Simulation summary

Cd2Sn2ZnSe5 (R3m, No. 160) (pressurized to 3 GPa) was studied in r²SCAN, where its length of lattice vector a equals 3.998 angstrom, its length of lattice vector c equals 49.30 angstrom, its mass density equals 6.734 g/cm^3, its mean nearest-neighbour distance equals 2.807 angstrom, its minimum distance from Se to its nearest neighbors equals 2.679 angstrom and its maximum distance from Se to its first-shell neighbors equals 2.931 angstrom. Within rVV10, C28H18N6 (P-1, No. 2) (pressurized to 1.5 GPa) is found to have a length of lattice vector a of 6.632 angstrom, a unit-cell edge length b of 8.286 angstrom, a length of lattice vector c of 9.584 angstrom, a mass density of 1.560 g/cm^3, a mean nearest-neighbour distance of 1.168 angstrom and a minimum distance from C to its nearest neighbors of 1.084 angstrom. Experiment gives C28H18N6 (P-1) a = 7.045, c = 9.768 Å (single crystal, 273 K, single-crystal X-ray diffraction, on the paper's own axes). Mn4Fe2AlGa (Pmmm) was studied in PBEsol, where its length of lattice vector a equals 3.107 angstrom, its unit-cell edge length b equals 3.860 angstrom, its length of lattice vector c equals 7.719 angstrom, its mass density equals 7.680 g/cm^3 and its mean nearest-neighbour distance equals 2.473 angstrom. ordered AgAlS1.5Te0.5 (C2, No. 5) (+0.8% strain applied along the [001] axis) was studied in HSE06, where its length of lattice vector a equals 12.04 angstrom, its unit-cell edge length b equals 5.808 angstrom, its length of lattice vector c equals 6.076 angstrom, its mass density equals 4.356 g/cm^3, its mean nearest-neighbour distance equals 2.383 angstrom and its minimum distance from Al to its nearest neighbors equals 2.265 angstrom. Within r²SCAN, Nb6Cr2Sn (Imm2, No. 44) (biaxial ε∥ = -3%, (001) plane) is found to have a length of lattice vector a of 3.148 angstrom, a unit-cell edge length b of 9.302 angstrom, a length of lattice vector c of 10.09 angstrom, a mass density of 8.768 g/cm^3, a mean nearest-neighbour distance of 2.657 angstrom and a minimum distance from Nb to its nearest neighbors of 2.585 angstrom. Within r²SCAN, HfCoSi (Pnma, No. 62) (biaxial ε∥ = -2%, (010) plane) is found to have a length of lattice vector a of 6.233 angstrom, a unit-cell edge length b of 3.876 angstrom, a length of lattice vector c of 6.876 angstrom, a mass density of 10.62 g/cm^3, a mean nearest-neighbour distance of 2.426 angstrom and a minimum distance from Co to its nearest neighbors of 2.291 angstrom. ordered InAs0.25Sb0.75 (I-42m, No. 121) was studied in r²SCAN, where its length of lattice vector a equals 6.447 angstrom, its length of lattice vector c equals 12.88 angstrom, its mass density equals 5.582 g/cm^3 and its mean nearest-neighbour distance equals 2.732 angstrom. Cr2TaMoC4 (Pmm2, No. 25) (Pmm2 chemical order, 22% hetero-pairs) was studied in r²SCAN, where its length of lattice vector a equals 2.862 angstrom, its unit-cell edge length b equals 5.447 angstrom, its length of lattice vector c equals 4.959 angstrom, its mass density equals 9.214 g/cm^3 and its mean nearest-neighbour distance equals 2.091 angstrom. MgCd4S3Te2 (R3m) (+1.5% uniaxial strain along [0001]) was studied in HSE06, where its length of lattice vector a equals 4.310 angstrom, its length of lattice vector c equals 54.12 angstrom, its mass density equals 4.722 g/cm^3, its mean nearest-neighbour distance equals 2.622 angstrom, its minimum distance from S to its nearest neighbors equals 2.550 angstrom and its maximum distance from S to its first-shell neighbors equals 2.611 angstrom. Ba3Sc2O7 (I4/mmm, No. 139) was studied in r²SCAN, where its length of lattice vector a equals 4.179 angstrom, its length of lattice vector c equals 21.68 angstrom, its mass density equals 5.385 g/cm^3 and its mean nearest-neighbour distance equals 2.259 angstrom. ordered Cd0.2Zn0.8Se0.8Te0.2 (R3m, No. 160) (biaxial ε∥ = +1%, (0001) plane) was studied in HSE06, where its length of lattice vector a equals 4.175 angstrom, its length of lattice vector c equals 51.00 angstrom, its mass density equals 5.288 g/cm^3, its mean nearest-neighbour distance equals 2.514 angstrom, its minimum distance from Se to its nearest neighbors equals 2.468 angstrom and its maximum distance from Se to its first-shell neighbors equals 2.636 angstrom. Within PBEsol, ordered Mg0.5Hg0.25Zn0.25S (R3m, No. 160) is found to have a length of lattice vector a of 3.977 angstrom, a length of lattice vector c of 39.23 angstrom, a mass density of 4.106 g/cm^3 and a mean nearest-neighbour distance of 2.414 angstrom.